Computed values

rock-salt CaS (Fm-3m) / vdW-DF-cx / cell length a 5.644 Å [expt.: a = 5.69 Å (cubic)]
half-Heusler TiPtSn (F-43m) / HSE06 hybrid DFT / cell length a 6.165 Å [expt.: a = 6.16 Å (diffraction)]
SrMgF₄ (P2₁) / BEEF-vdW / cell length a 7.745 Å / b 17.238 Å / unit-cell parameter c 7.959 Å / crystallographic angle β 104.84 °
zero-dimensional perovskite Cs₄PbBr₆ (R-3c) / HSEsol / cell length a 13.635 Å / unit-cell parameter c 17.169 Å [expt.: a = 13.719, c = 17.308 Å (trigonal zero-dimensional halide, powder, 298 K, hexagonal setting, synchrotron XRD)]
rutile-type CrO₂ / vdW-DF2 / cell length a 4.513 Å / unit-cell parameter c 2.978 Å [expt.: a = 4.41 Å]
K3B6O10Br (R3m) / MS2 / cell length a 10.095 Å / unit-cell parameter c 8.880 Å [expt.: a = 10.125, c = 8.869 Å (296 K, diffraction)]
pyrochlore Y2Ti2O7 (Fd-3m) / rev-vdW-DF2 / cell length a 10.107 Å [expt.: a = 10.095 Å (pyrochlore, X-ray diffraction)]
Cs2NaBiCl6 (Fm-3m) / revPBE / cell length a 11.340 Å [expt.: a = 10.843 Å (298 K, diffraction)]
LiMgVO₄ (Cmcm) / r2SCAN meta-GGA / cell length a 5.624 Å / b 8.571 Å / unit-cell parameter c 6.216 Å [expt.: a = 5.628, b = 8.612, c = 6.238 Å (293 K, diffraction, on the paper's own axes)]
Gd₂CuO₄ (I4/mmm) / revPBE+D3 / cell length a 3.885 Å / unit-cell parameter c 11.793 Å [expt.: a = 3.89, c = 11.8 Å (diffraction)]
A15 Nb₃Ir / revTPSS / cell length a 5.123 Å [expt.: a = 5.131 Å (A15, 298 K)]
hemimorphite (Zn₄Si₂O₇(OH)₂·H₂O) / vdW-DF-cx / cell length a 8.456 Å / b 10.749 Å / unit-cell parameter c 5.093 Å [expt.: a = 8.367, b = 10.73, c = 5.115 Å (diffraction, on the paper's own axes)]
YAg₂ (I4/mmm) / HSE06+D3 / cell length a 3.649 Å / unit-cell parameter c 9.088 Å [expt.: a = 3.701, c = 9.201 Å (MoSi2 type)]
ScAlO3 perovskite (Pnma) / vdW-DF-cx / cell length a 5.233 Å / b 7.219 Å / unit-cell parameter c 4.930 Å [expt.: a = 5.231, b = 7.2, c = 4.936 Å (293 K, diffraction, on the paper's own axes)]
K₂Sn₂S₅ (C2/c) / optB88-vdW / cell length a 11.153 Å / b 7.724 Å / unit-cell parameter c 11.704 Å / crystallographic angle β 107.95 °
ZnAs (Pbca) / r²SCANh / cell length a 5.660 Å / b 7.246 Å / unit-cell parameter c 7.560 Å [expt.: a = 5.677, b = 7.28, c = 7.559 Å (X-ray diffraction, on the paper's own axes)]
CeAl₂ (Fd-3m) / LAK / cell length a 8.074 Å [expt.: a = 8.06 Å (C15 (Cu2Mg type), diffraction)]
zinc-blende InAs (F-43m) / r²SCAN+rVV10 / cell length a 6.083 Å [expt.: a = 6.06 Å (300 K)]
WCl₄ (C2/m) / optB88-vdW / cell length a 11.754 Å / b 6.481 Å / unit-cell parameter c 8.147 Å / crystallographic angle β 131.39 ° [expt.: a = 11.782, b = 6.475, c = 8.062 Å (single crystal, single-crystal X-ray diffraction, on the paper's own axes)]
chalcopyrite CdSnP₂ / B3LYP / cell length a 6.022 Å / unit-cell parameter c 11.783 Å [expt.: a = 5.9, c = 11.52 Å]
Ga₂Sn₂S₅ (Pna2₁) / DFT-LDA / cell length a 12.180 Å / b 6.119 Å / unit-cell parameter c 10.614 Å [expt.: a = 12.41, b = 6.22, c = 10.88 Å (diffraction, on the paper's own axes)]
Cu₁₂Sb₄S₁₃ (I-43m) / r2SCAN meta-GGA / cell length a 10.301 Å [expt.: a = 10.34 Å (tetrahedrite)]
ErSi2 (P6/mmm) / rVV10 / cell length a 4.115 Å / unit-cell parameter c 3.890 Å [expt.: a = 3.799, c = 4.089 Å (AlB2 type)]
GdRh₂Si₂ (I4/mmm) / revPBE+D3 / cell length a 4.002 Å / unit-cell parameter c 9.884 Å [expt.: a = 4.042, c = 9.986 Å (ThCr2Si2-type tetragonal, powder X-ray diffraction)]
V₄O₇ (P-1) / rVV10 / cell length a 5.569 Å / b 6.835 Å / unit-cell parameter c 7.062 Å / interaxial angle alpha 64.46 ° / crystallographic angle β 70.73 ° / unit cell angle ∠(a, b) 75.31 ° [expt.: a = 5.504 Å (four-circle X-ray diffraction, on the paper's own axes)]
Fe₃Al (Fm-3m) / BLYP / cell length a 5.807 Å [expt.: a = 5.792 Å (BiF3 type (D03))]
rock-salt CdO / PBE+D3 / cell length a 4.727 Å [expt.: a = 4.69 Å (sodium chloride structure, 298 K)]
rock-salt LaP (Fm-3m) / rVV10 / cell length a 6.089 Å [expt.: a = 6.02 Å (cubic)]
Cs₄Ge(P₂Se₆)₂ (Pca2₁) / BLYP (remark: it relaxed far from the starting structure) / cell length a 16.072 Å / b 8.292 Å / unit-cell parameter c 26.317 Å [expt.: a = 14.327, b = 7.62, c = 24.63 Å (293 K, diffraction, on the paper's own axes)]
Sc₂Co (I4/mcm) / vdW-DF-cx / cell length a 6.217 Å / unit-cell parameter c 5.561 Å [expt.: a = 6.377, c = 5.618 Å (diffraction)]
Ti₅Ge₃ (P6₃/mcm) / r²SCAN+D3 / cell length a 7.505 Å / unit-cell parameter c 5.155 Å [expt.: a = 7.552, c = 5.234 Å (Mn5Si3 type (D8_8), X-ray diffraction)]
TiOBr (Pmmn) / SCAN / cell length a 3.502 Å / b 3.764 Å / unit-cell parameter c 8.772 Å [expt.: a = 3.485 Å (short in-plane axis, on the paper's own axes)]